DFT results

## hexagonal NaIn$_2$ (space group P6$_3$/mmc)
PET-MAD-S 1.6 (machine-learned potential) results
second-order elastic constant C$_{44}$: 15.21 GPa
isotropic Poisson ratio (VRH): 0.247
polycrystalline longitudinal sound velocity: 3.306 km/s
polycrystalline shear wave velocity: 1.916 km/s
Debye temperature from elastic wave velocities: 213.3 K

## B1 CaSe, at 4 GPa
PBEsol results
second-order elastic constant C$_{44}$: 27.67 GPa
isotropic Poisson ratio (VRH): 0.254
polycrystalline longitudinal sound velocity: 5.395 km/s
polycrystalline shear wave velocity: 3.098 km/s
Debye temperature from elastic wave velocities: 357.0 K

## chalcopyrite AgGaTe$_2$
PET-OMAD-S (machine-learned potential) results
second-order elastic constant C$_{44}$: 23.38 GPa
isotropic Poisson ratio (VRH): 0.332
polycrystalline longitudinal sound velocity: 3.397 km/s
polycrystalline shear wave velocity: 1.703 km/s
Debye temperature from elastic wave velocities: 183.0 K
measured: longitudinal speed of sound 2.99 km/s, Debye temperature 212 K (chalcopyrite)

## rock salt HfB
PBEsol results
second-order elastic constant C$_{44}$: 56.46 GPa
isotropic Poisson ratio (VRH): 0.284
polycrystalline longitudinal sound velocity: 5.173 km/s
polycrystalline shear wave velocity: 2.842 km/s
Debye temperature from elastic wave velocities: 393.4 K

## tetragonal ordered Al$_{0.5}$Sc$_{0.25}$In$_{0.25}$N (space group P4mm)
PET-OMAD-S (machine-learned potential) results
second-order elastic constant C$_{44}$: 12.96 GPa
isotropic Poisson ratio (VRH): 0.371
polycrystalline longitudinal sound velocity: 7.205 km/s
polycrystalline shear wave velocity: 3.266 km/s
Debye temperature from elastic wave velocities: 504.3 K

## Ta2WN3 (space group P-62m)
MACE-MPA-0 (machine-learned potential) results
second-order elastic constant C$_{44}$: 89.72 GPa
isotropic Poisson ratio (VRH): 0.399
polycrystalline longitudinal sound velocity: 5.535 km/s
polycrystalline shear wave velocity: 2.270 km/s
Debye temperature from elastic wave velocities: 344.3 K

## trigonal GaBP$_2$ (space group P3m1), (0001)-plane biaxial strain: -2%
PBEsol results
second-order elastic constant C$_{44}$: 66.15 GPa
energy difference ΔE with respect to the unstrained lattice: 10.99 meV atom⁻¹
mean in-plane normal stress in the tension-positive convention: -5.348 GPa
isotropic Poisson ratio (VRH): 0.235
polycrystalline longitudinal sound velocity: 7.686 km/s
polycrystalline shear wave velocity: 4.522 km/s

## hcp Li (space group P6$_3$/mmc)
PET-OMAD-S (machine-learned potential) results
second-order elastic constant C$_{44}$: 4.72 GPa
isotropic Poisson ratio (VRH): 0.344
polycrystalline longitudinal sound velocity: 5.756 km/s
polycrystalline shear wave velocity: 2.810 km/s
Debye temperature from elastic wave velocities: 344.7 K
measured: Debye temperature 355 K (hcp, calorimetric); Li (Im-3m): longitudinal speed of sound 6000 m/s; Li (bcc, Im-3m): Poisson's ratio 0.359; Li (phase not stated): transverse speed of sound 2820 m/s (83 K)

## tetragonal CaNi$_2$As$_2$ (space group I4/mmm)
PET-OMAD-S (machine-learned potential) results
second-order elastic constant C$_{44}$: 35.08 GPa
isotropic Poisson ratio (VRH): 0.328
polycrystalline longitudinal sound velocity: 4.705 km/s
polycrystalline shear wave velocity: 2.382 km/s
Debye temperature from elastic wave velocities: 315.0 K

## cubic ScNi (space group Pm-3m), at 12 GPa
PBEsol results
second-order elastic constant C$_{44}$: 66.63 GPa
isotropic Poisson ratio (VRH): 0.338
polycrystalline longitudinal sound velocity: 6.323 km/s
polycrystalline shear wave velocity: 3.131 km/s
Debye temperature from elastic wave velocities: 433.9 K

## trigonal IrCuAl$_3$ (space group P3m1)
PET-OMat-S (machine-learned potential) results
second-order elastic constant C$_{44}$: 69.30 GPa
isotropic Poisson ratio (VRH): 0.265
polycrystalline longitudinal sound velocity: 5.658 km/s
polycrystalline shear wave velocity: 3.202 km/s
Debye temperature from elastic wave velocities: 424.7 K

## hcp Re
PET-OMAD-S (machine-learned potential) results
second-order elastic constant C$_{44}$: 132.6 GPa
isotropic Poisson ratio (VRH): 0.325
polycrystalline longitudinal sound velocity: 4.881 km/s
polycrystalline shear wave velocity: 2.485 km/s
Debye temperature from elastic wave velocities: 339.5 K
measured: C44 162.5 GPa (single crystal, 298 K), Poisson's ratio 0.26 (hexagonal, polycrystal, derived from measured elastic moduli), longitudinal speed of sound 5.36 km/s (298 K), transverse speed of sound 2.89 km/s (polycrystal), Debye temperature 415 K (calorimetric, low-temperature specific heat)

## tetragonal HfRuPdSi$_2$ (space group I-4m2)
PET-OMAD-S (machine-learned potential) results
second-order elastic constant C$_{44}$: 92.54 GPa
isotropic Poisson ratio (VRH): 0.289
polycrystalline longitudinal sound velocity: 5.655 km/s
polycrystalline shear wave velocity: 3.082 km/s
Debye temperature from elastic wave velocities: 413.8 K

## zinc blende CdTe (space group F-43m)
PBEsol results
second-order elastic constant C$_{44}$: 19.71 GPa
isotropic Poisson ratio (VRH): 0.347
polycrystalline longitudinal sound velocity: 3.213 km/s
polycrystalline shear wave velocity: 1.554 km/s
Debye temperature from elastic wave velocities: 160.2 K
measured: C44 19.94 GPa (zincblende, 298 K), Poisson's ratio 0.4, longitudinal speed of sound 3.4 km/s (zincblende, 300 K), transverse speed of sound 1.7 km/s (zincblende, 300 K), Debye temperature 160 K (zincblende, calorimetric, low-temperature limit)

## MoCoAgCu (space group F-43m)
PET-OMat-S (machine-learned potential) results
second-order elastic constant C$_{44}$: 71.55 GPa
isotropic Poisson ratio (VRH): 0.404

## wurtzite InN, at 6 GPa
PET-OMAD-S (machine-learned potential) results
second-order elastic constant C$_{44}$: 42.23 GPa
isotropic Poisson ratio (VRH): 0.366
polycrystalline longitudinal sound velocity: 5.581 km/s
polycrystalline shear wave velocity: 2.569 km/s
Debye temperature from elastic wave velocities: 350.2 K
measured: InN (P63mc): C44 55 GPa (film, grazing-incidence inelastic x-ray scattering); InN (wurtzite, P63mc) at ambient pressure: Debye temperature 660 K (calorimetric, calorimetry)

## Ag (space group Fm-3m), at 9 GPa
PBEsol results
second-order elastic constant C$_{44}$: 74.38 GPa
isotropic Poisson ratio (VRH): 0.372
polycrystalline longitudinal sound velocity: 4.517 km/s
polycrystalline shear wave velocity: 2.040 km/s
Debye temperature from elastic wave velocities: 273.8 K
measured: Ag (Fm-3m) at ambient pressure: Poisson's ratio 0.379 (298 K), longitudinal speed of sound 3600 m/s (typical value), transverse speed of sound 1590 m/s (from measured elastic properties), Debye temperature 215 K (representative value); Ag (fcc, Fm-3m) at ambient pressure: C44 46 GPa (single crystal)

## LiRuGa2 (space group Fm-3m)
LDA results
second-order elastic constant C$_{44}$: 98.60 GPa
isotropic Poisson ratio (VRH): 0.345

## CSi5 (space group I-4m2)
PET-OMAD-S (machine-learned potential) results
second-order elastic constant C$_{44}$: 77.56 GPa
isotropic Poisson ratio (VRH): 0.266
hardness (Vickers, empirical estimate): 9.437 GPa
polycrystalline longitudinal sound velocity: 8.713 km/s
polycrystalline shear wave velocity: 4.920 km/s
Debye temperature from elastic wave velocities: 642.1 K

## tetragonal Hg$_3$STe$_2$ (space group I-4m2)
PET-OMAD-S (machine-learned potential) results
second-order elastic constant C$_{44}$: 17.30 GPa
isotropic Poisson ratio (VRH): 0.375
polycrystalline longitudinal sound velocity: 2.789 km/s
polycrystalline shear wave velocity: 1.246 km/s
Debye temperature from elastic wave velocities: 132.8 K

## tetragonal GaAl$_2$P$_2$As (space group I-4m2)
PET-OMAD-S (machine-learned potential) results
second-order elastic constant C$_{44}$: 52.34 GPa
isotropic Poisson ratio (VRH): 0.274
hardness (Vickers, empirical estimate): 6.104 GPa
polycrystalline longitudinal sound velocity: 6.173 km/s
polycrystalline shear wave velocity: 3.442 km/s
Debye temperature from elastic wave velocities: 412.7 K

## 3R-LaCuO$_2$
PET-OMAD-S (machine-learned potential) results
second-order elastic constant C$_{44}$: 8.41 GPa
isotropic Poisson ratio (VRH): 0.428
polycrystalline longitudinal sound velocity: 5.058 km/s
polycrystalline shear wave velocity: 1.795 km/s
Debye temperature from elastic wave velocities: 231.6 K

## B1 ZrC
PBEsol results
second-order elastic constant C$_{44}$: 154.7 GPa
isotropic Poisson ratio (VRH): 0.210
polycrystalline longitudinal sound velocity: 8.293 km/s
polycrystalline shear wave velocity: 5.024 km/s
Debye temperature from elastic wave velocities: 708.3 K
measured: C44 159.3 GPa (cubic, single crystal, 298 K), Poisson's ratio 0.19 (cubic), longitudinal speed of sound 8.24 km/s (298 K), Debye temperature 699 K (experimental value quoted from Chang)

## rhombohedral ZnGeN$_2$ (space group R-3m)
PET-MAD-S 1.6 (machine-learned potential) results
second-order elastic constant C$_{44}$: 59.51 GPa
isotropic Poisson ratio (VRH): 0.297
polycrystalline longitudinal sound velocity: 6.990 km/s
polycrystalline shear wave velocity: 3.755 km/s
Debye temperature from elastic wave velocities: 589.6 K